Calculated properties

Within DFT-r2SCAN, C14 Laves phase LuRe2 is found to have a bulk modulus B of 228 GPa.
Ce2AuN2Br [P4/nmm] was studied in DFT-r2SCAN, where its bulk modulus B equals 38 GPa.
Within DFT-PBE, BeAl2C2 [P63/mmc] is found to have a bulk modulus B of 168 GPa.
Ti2NbB6 [P6/mmm] was studied in DFT-r2SCAN, where its bulk modulus B equals 274 GPa.
Within DFT-PBE, Cr5MnAs2 [P-4m2] (ISPIN = 1) is found to have a bulk modulus B of 236 GPa.
CeCr2Si2C [P4/mmm] was studied in DFT-PBE, where its bulk modulus B equals 170 GPa.
Within DFT-r2SCAN, TiGe2O6 [P42/mnm] is found to have a bulk modulus B of 245 GPa.
FeRuP [Pnma] was studied in DFT-r2SCAN, where its bulk modulus B equals 215 GPa.
MgPd2 [Immm] was studied in DFT-r2SCAN, where its bulk modulus B equals 127 GPa.
EuCoAl3Si [Cmcm] was studied in DFT-r2SCAN, where its bulk modulus B equals 88 GPa.
Cu2GaSe2Br [I-4m2] was studied in r²SCAN+rVV10, where its bulk modulus B equals 64 GPa.
Within DFT-r2SCAN, TiRhPd2 [P4/mmm] is found to have a bulk modulus B of 215 GPa.
Within DFT-r2SCAN, GdNi2P2 [I4/mmm] is found to have a bulk modulus B of 152 GPa.
LuScCo6B4 [P6/mmm] (no spin) was studied in DFT-r2SCAN, where its bulk modulus B equals 235 GPa.
Mg5Si2Te [P4/nmm] was studied in r²SCAN+rVV10, where its bulk modulus B equals 34 GPa.
Experiment gives BiFeO3 (R3c) a bulk modulus of 100 GPa (powder, synchrotron XRD in a diamond anvil cell at room temperature). Within r²SCAN+U, BiFeO3 [Pnma] is found to have a bulk modulus B of 148 GPa.